Task: estimate the r2SCAN result for Y4BCF4 (space group P-3m1, No. 164).
Answer: plasma frequency anisotropy ωp,mid/ωp,min 10.7

Q: What does r2SCAN+rVV10 give for InBF4 (space group I4_1/amd, No. 141)?
A: The mass density is 3.83 g/cc, the energy relative to the most stable decomposition products is -94 meV/atom and the cohesive energy (E_coh) is 4.82 eV/atom.

Experimentally, PtTe2 (P-3m1) has a plasma energy of 3.43 eV (in the basal plane, at 10 K, from infrared reflectivity, on a single crystal).
Q: What does r2SCAN, from the optical spectrum give for PtTe2 (space group P-3m1)?
A: The Drude plasma frequency is 4.29 eV.

Q: What does PBEsol give for ScTiN2 (space group R-3m, No. 166)?
A: The minimum eigenvalue of the electron-phonon resistivity tensor ρe-ph at room temperature is 12.53 μΩ·cm, the maximum-to-minimum directional resistivity ratio is 1.09, the electron-phonon resistivity at 77 K in the Ziman approximation is 0.56 μΩ·cm, the temperature coefficient of resistivity (TCR) due to electron-phonon scattering at room temperature is 0.50 % per K, the electron momentum relaxation time at room temperature (Drude model) is 10.7 fs and the plasma frequency (PBEsol) is 5.86 eV.

Q: What does r2SCAN give for KZnSb (space group P63/mmc)?
A: The mass density is 4.02 g/cc, the energy relative to the most stable decomposition products is -107 meV/atom and the cohesive energy (E_coh) is 2.15 eV/atom.

Task: estimate the r2SCAN with spin-orbit coupling result for TlBiTe2 (space group R-3m, No. 166).
Answer: E_inv (r2SCAN, negative for inverted bands) -0.24 eV

Task: estimate the r2SCAN+rVV10 result for LiSrAs (space group Pnma, No. 62).
Answer: largest principal effective mass of holes 0.97 m0, vertical energy spacing from the valence band edge to the next band below 0.11 eV, minimum CB to CB+1 separation ΔE_min around the CBM 0.40 eV, smallest separation ΔE_min to the next band for near-edge hole states 0.04 eV and mean effective mass m* of the heavier charge carrier 0.49 m0

Q: What does G₀W₀@r2SCAN (with r2SCAN's spin-orbit coupling added) give for B2 TlBr?
A: The computed lowest direct energy gap at the G0W0 level including spin–orbit interaction is 3.05 eV and the smallest vertical gap minus band gap by single-shot GW including spin-orbit effects is 0.41 eV.

Q: What does r2SCAN's bands fitted to HSE06's (with spin-orbit coupling) give for LiNbCl6 (space group R-3) (temperature: 300, bands: hse06, carriers: holes, doping: 19)?
A: The HSE06+SOC band gap of the bands used is 3.09 eV.

Task: estimate the r2SCAN result for Pd3Tl2S2 (space group R-3m).
Answer: total magnetic moment per atom 0.00 Bohr magnetons per atom

Q: What does r2SCAN+D4 give for LiAuC2 (space group P-6m2, No. 187)?
A: The E_f is 0.21 eV/atom.

Task: estimate the anisotropic Eliashberg theory in PBEsol result for Ta2NbGaB4 (space group P3m1, No. 156).
Answer: critical temperature within the anisotropic Migdal–Eliashberg formalism 0.5 K

Task: estimate the r2SCAN+U result for LiCo2FeO6 (space group P1).
Answer: largest local moment 3.85 μB, volume magnetization μ0M 0.00 T and E(lowest non-FM order) − E(FM) -22 meV per magnetic atom

Task: estimate the r2SCAN with spin-orbit coupling result for Cs2Sn2O3 (space group C2/c, No. 15).
Answer: VB-edge spin splitting Δv from r2SCAN 0.000 meV, r2SCAN-calculated Rashba SOC parameter α of the VB edge 0.00 eV Å, r2SCAN spin splitting at the conduction band minimum 0.000 meV, CBM Rashba splitting parameter calculated with r²SCAN 0.00 eV Å and valley splitting energy at the top of the valence band with the r2SCAN meta-GGA 0.000 meV

Task: estimate the PBE result for NaCdPb (space group P4/nmm, No. 129).
Answer: total magnetic moment per atom 0.00 Bohr magnetons per atom

Task: estimate the HSE06 result for Sn3O4 (space group Aea2, No. 41).
Answer: computed lowest direct bandgap 2.32 eV

Task: estimate the HSE06 result for LiTl2InF6 (space group Fm-3m, No. 225) (remark: without LO-TO splitting).
Answer: highest-frequency Γ mode without LO–TO splitting 479 cm-1

Task: estimate the r2SCAN+rVV10 result for Lu2PbC (space group P6_3/mmc, No. 194).
Answer: E_f -0.71 eV/atom

Task: estimate the r2SCAN+rVV10, from the Fermi surface result for BaTc3As3 (space group P6_3/m, No. 176).
Answer: directionally averaged Drude plasma energy 2.53 eV

Task: estimate the r2SCAN+rVV10 result for PdAs (space group P6_3/mmc, No. 194).
Answer: E_f -0.30 eV/atom

Measurements on CdGa2Se4 (I-4) find a density of 5.32 g/cm³ (defect chalcopyrite).
Task: estimate the r2SCAN result for defect chalcopyrite CdGa2Se4.
Answer: mass density 5.16 g/cc, energy relative to the most stable decomposition products -19 meV/atom and cohesive energy (E_coh) 3.16 eV/atom

Task: estimate the r2SCAN result for LiBO2 (space group Pca2_1, No. 29).
Answer: total (electronic + ionic) dielectric constant 5.8

In the lab, CuGa2O4 (Fd-3m) shows a formation enthalpy of -1228 kJ/mol, or -1.8182 eV/atom (298 K).
Task: estimate the r2SCAN result for CuGa2O4 (space group Cmmm, No. 65).
Answer: E_f -1.32 eV/atom

Q: What does AMSET (r2SCAN's bands fitted to HSE06's, with spin-orbit coupling) give for KNbN2 (space group Pna2_1, No. 33)?
A: The μp at room temperature from AMSET is 44 cm2/V·s, the (S²σ)_max for hole doping (AMSET, T = 300 K) is 4.5 μW/(cm K²), the S (AMSET, p = 10¹⁹ cm⁻³, T = 300 K) is 258 uV/K, the AMSET electrical conductivity at room temperature for a hole concentration of 10¹⁹ cm⁻³ is 48 S/cm, the dimensionless figure of merit at room temperature, optimized over hole concentration, for an assumed phonon thermal conductivity is 0.12 and the μh (AMSET, 300 K, second-best axis) is 35 cm2/V·s.

Task: estimate the PBEsol result for LuRhIn5 (space group P4/mmm, No. 123).
Answer: resistivity of a square wire of width 8 nm at room temperature 28.0 μΩ·cm

Task: estimate the r2SCAN+D4 result for TeCl2F2 (space group P-3, No. 147).
Answer: total magnetic moment per atom 0.00 Bohr magnetons per atom

Task: estimate the r2SCAN+rVV10 result for LaZnSbO (space group P4/nmm, No. 129).
Answer: total magnetic moment per atom 0.00 Bohr magnetons per atom

Q: What does r2SCAN+rVV10 give for KCaBr2Cl (space group Cmcm, No. 63)?
A: The computed Eg is 5.10 eV.

Q: What does a fit to the RPA's screening (on r2SCAN's bands) give for MgAl2Se2S2 (space group R-3m, No. 166)?
A: The range-separation parameter of the model dielectric function is 1.21 Å⁻¹.

Task: estimate the r2SCAN result for Ac4PdTl12 (space group Im-3m, No. 229).
Answer: E_f -0.39 eV/atom

Q: What does PBEsol give for Cs2Au3TlSb2 (space group P-3m1, No. 164)?
A: The total magnetic moment per atom is 0.00 Bohr magnetons per atom.

Q: What does r2SCAN give for LiPdH3 (space group P6/mmm, No. 191)?
A: The E_f is -0.24 eV/atom.